| formula | symmetry | case | functional | remark | volume [A^3/atom] | measured |
|---|---|---|---|---|---|---|
| rhombohedral TiBaO3 | - | - | PBEsol | - | 12.7 | volume = 12.84 Å³/atom (diffraction) |
| ScBr2Cl | #12 | - | LDA | - | 27.0 | - |
| Tl2CaSiSe4 | #121 | - | MACE-MPA-0 (machine-learned potential) | - | 29.5 | - |
| PtSrAs | #187 | - | PBEsol | - | 23.1 | - |
| CoDySi | #129 | - | r2SCAN | - | 17.3 | CoDySi (Pnma): volume = 16.86 Å³/atom (diffraction) |
| CuTi6Te2 | #189 | - | SG4 | - | 17.1 | - |
| ordered In0.5Ga0.5S0.25Se0.75 | #6 | under biaxial strain of -1% in the (001) plane | r2SCAN+D4 | - | 26.0 | - |
| SnPS3 | #148 | -2% [11-20] uniaxial strain | rVV10 | - | 24.6 | unstrained SnPS3 (P21/c): volume = 22.66 Å³/atom (diffraction) |
| Mg2CdZn2S5 | I-4m2 | -1.5% biaxial strain in the (001) plane | LDA | - | 21.1 | - |
| HfTi2GeO8 | Imm2 | - | PET-OMat-S+D3(BJ) (machine-learned potential) | - | 10.8 | - |
| Cu3AgNi | #44 | under biaxial strain of -3% in the (001) plane | PBEsol | - | 12.0 | - |
| ZrScN2 | #123 | -1% [110] uniaxial strain | LAK | - | 11.9 | - |
| ordered Sr0.5Ca0.5F2 | #123 | 1/1 superlattice | PET-OMAD-S (machine-learned potential) | - | 14.6 | - |
| wurtzite-derived Zn2PN3 | - | -2% [100] uniaxial strain | LDA | - | 10.1 | - |
| ScNbO4 | Pnc2 | - | Hartree-Fock | - | 11.8 | - |
| In2Zn2NiPdTi2 | #115 | - | HSE06 | - | 15.8 | - |
| ordered Al0.5Ga0.5Pt | #139 | - | r2SCAN | - | 14.6 | - |
| KCsSbH | #156 | - | LDA | - | 32.6 | - |
| Mg3ZnO4 | P-6m2 | - | SevenNet-l3i5 (machine-learned potential) | - | 11.5 | - |
| SeO2 | #19 | - | rVV10 | - | 14.9 | SeO2 (P42/mbc): volume = 14.58 Å³/atom (139 K, diffraction) |
| Rh4NiPtAl6 | I4/mmm | - | r2SCAN | - | 13.2 | - |
| SnSi4C5 | I-4 | - | PBEsol | - | 11.3 | - |
| alpha-PtO2 | #186 | under biaxial strain of +1% in the (0001) plane | r2SCAN+D3(BJ) | - | 11.8 | - |
| Nb5Ag | Cmmm | +1.5% uniaxial strain along [100] | r2SCAN+D3(BJ) | - | 17.6 | - |
| AlSb | P63/mmc | - | r2SCAN | - | 23.4 | AlSb (F-43m): volume = 28.86 Å³/atom (diffraction) |
| ordered Cs0.25K0.5Li0.25Cl | #65 | - | HSE06 | - | 30.2 | - |
| SnGeSe4 | C2 | - | vdW-DF2 | doubtful: it relaxed to a cell whose proportions differ from the given one's by over 8% | 32.6 | - |
| InScTe2 | #12 | - | HSE06 | - | 31.0 | - |
| AlN | - | -0.5% [0001] uniaxial strain | PBEsol | - | 10.4 | unstrained AlN (P63mc): volume = 10.43 Å³/atom (diffraction) |
| SnPt2ZrCa | #119 | - | vdW-DF3-opt2 | - | 21.9 | - |
| Sc3In3Ga2N8 | P2/m | - | PET-OMat-S (machine-learned potential) | - | 11.7 | - |
| alpha-cristobalite-like CO2 | - | - | PBEsol | - | 7.5 | CO2 (Pa-3): volume = 14.82 Å³/atom (150 K, diffraction) |